First-principles data

Crystal & Symmetry & System & Theory & Remark & Result & measured \\
\hline
InAl₃AsSb₃ & R3m, no. 160 & - & HSE & - & lowest Γ-point phonon frequency excluding acoustic modes (imaginary reported as negative) 59.10 cm-1 & - \\
NaSr₂InI₆ & R3, no. 146 & - & GGA-PBEsol & - & mean clamped-ion dielectric constant 3.945; directionally averaged long-wavelength refractive index 1.986; birefringence (ne − no) -0.019 & - \\
Ca₄Ag₃AuSb₄ & Imm2, no. 44 & - & mBEEF & - & density of states within about 0.4 eV of the Fermi energy 0.114 states/eV per atom & - \\
K₂PdSe₂ & Cmc2₁, no. 36 & - & r2SCAN+D3(BJ)-ATM & doubtful: it includes the strain energy of another functional's geometry & formation energy -1.0 eV/atom & - \\
Mg₆SO₃Se₂ & P1, no. 1 & +1% biaxial strain in the (100) plane & r²SCAN & - & E(ε) − E(0) 1.593 meV atom⁻¹; mean in-plane normal stress in the tension-positive convention 1.460 GPa & - \\
Be₂SSe & P4̄m2, no. 115 & +1% biaxial strain in the (100) plane & DFT-LDA & - & calculated bandgap 2.3 eV & - \\
fluorite-type PtGa₂ & - & +2% uniaxial strain along [001] & r²SCAN & without LO-TO splitting & highest phonon wavenumber at q = 0 (without LO–TO splitting) 170 cm-1 & - \\
Sc₂Ge & P4/nmm, no. 129 & on the lattice of Ti2Ge & GGA-PBEsol & - & density of states within about 0.2 eV of the Fermi energy 0.681 states/eV per atom; intraband plasma frequency ωp (isotropic average) 2.809 eV; ωp (basal plane) 2.959 eV; c-axis Drude plasma frequency 2.479 eV; mean ρ0 × λ over crystal directions 18.35 10⁻¹⁶ Ω m²; resistivity–mean free path product in the basal plane 16.70 10⁻¹⁶ Ω m² & - \\
K₂AgF₅ & P4/mmm, no. 123 & - & GGA-PBEsol & - & average volume per atom 18 Å³/atom & - \\
Cu₂ZnI₄ & I4̄2m, no. 121 & - & vdW-DF-cx & - & average volume per atom 31 Å³/atom & - \\
GeSi₇C₂ & R3m, no. 160 & - & GFN1-xTB (tight binding) & - & average volume per atom 18 Å³/atom & - \\
PtRu₃ & Pm3̄m, no. 221 & - & HSE & doubtful: it includes the strain energy of another functional's geometry & formation energy 0.1 eV/atom & - \\
TiOs2Si & Fm-3m & - & r²SCAN & - & formation energy -0.7 eV/atom & - \\
Hf₅Zn & P6̄2m, no. 189 & - & PET-MAD-S 1.6 (machine-learned potential) & - & polycrystalline shear modulus in the Voigt-Reuss-Hill approximation 42.70 GPa; VRH-averaged elastic modulus E 110.8 GPa; elastic stiffness coefficient c11 141.6 GPa; elastic stiffness coefficient c12 69.74 GPa; elastic stiffness coefficient c13 54.33 GPa; elastic stiffness coefficient c33 179.0 GPa & - \\
IrPb & P63/mmc & - & HISS & - & calculated bandgap 0.0 eV & - \\
Mn3Al & Fm-3m & - & r²SCAN & not the ground state; doubtful & average volume per atom 13 Å³/atom & - \\
CaIr2C2 & Fddd & - & r²SCAN & - & average volume per atom 14 Å³/atom & - \\
BaZn & Cmcm & - & HSE & - & calculated bandgap 0.0 eV & - \\
AlB4P5 & R3m & - & GFN1-xTB (tight binding) & - & average volume per atom 14 Å³/atom & - \\
Zr₂Co & I4/mcm, no. 140 & - & DFT-LDA & - & formation energy -0.3 eV/atom & formation enthalpy = -79.19 kJ/mol (298 K, direct synthesis calorimetry) \\
BaIr2As2 & I4/mmm & - & DFT-LDA & - & density of states within about 0.2 eV of the Fermi energy 0.535 states/eV per atom & - \\
CaGe₄O₉ & C2, no. 5 & +1% biaxial strain in the (010) plane & GGA-PBEsol & - & average volume per atom 12 Å³/atom & - \\
SrCaAg2Ga2 & P-3m1 & - & MACE-MPA-0 (machine-learned potential) & - & elastic stiffness coefficient c44 19.71 GPa; ν_VRH 0.265; longitudinal wave speed cL in a polycrystal 3.371 km s⁻¹; shear sound speed (polycrystalline) 1.905 km s⁻¹; θD from elastic constants 216.9 K & - \\
CdHgMg4S6 & P3m1 & - & GGA-PBEsol & doubtful & mean clamped-ion dielectric constant 5.242; directionally averaged long-wavelength refractive index 2.290 & - \\
CsK₂F₃ & P3̄m1, no. 164 & - & GGA-PBEsol & - & average volume per atom 21 Å³/atom & - \\
B4 zinc(II) oxide & - & +0.5% uniaxial strain along [1-100] & optB88-vdW & without LO-TO splitting & highest phonon wavenumber at q = 0 (without LO–TO splitting) 548 cm-1 & unstrained ZnO (P63mc): highest zone-centre phonon = 551.7 cm⁻¹ (single crystal, 10 K, inelastic neutron scattering) \\
Fr₄Na₄Te₃Se & I4mm, no. 107 & +1% uniaxial strain along [110] & HSE & - & mean transverse normal strain -0.314 % & - \\
YCuAl & P6̄2m, no. 189 & - & r²SCAN & - & average volume per atom 19 Å³/atom & - \\
MoRuRhSi & I4/mmm, no. 139 & - & r²SCAN & - & formation energy -0.5 eV/atom & - \\
AgTlGeCl₆ & P312, no. 149 & - & HSE & - & calculated min. direct gap 2.873 eV; hole effective mass mh* harmonically averaged over directions 1.467 m₀; polycrystalline shear modulus in the Voigt-Reuss-Hill approximation 4.40 GPa; VRH-averaged elastic modulus E 12.04 GPa; elastic stiffness coefficient c11 28.07 GPa; elastic stiffness coefficient c12 19.38 GPa & - \\
ruthenium monosilicide & Pnma, no. 62 & - & r²SCAN & - & mass per unit volume 7.986 g/cc; average distance from each atom to its closest neighbor 2.436 Å; a 5.732 Å; b-axis lattice constant 2.964 Å; c lattice constant 6.323 Å; Ru-site bond length averaged over the 10 nearest neighbours 2.641 Å & RuSi (cubic, T^4, P213): density = 8.3 g/cm³ \\
Ti₂ZnGe₃ & Amm2, no. 38 & - & PET-OMAD-S (machine-learned potential) & - & bulk modulus B 115 GPa & - \\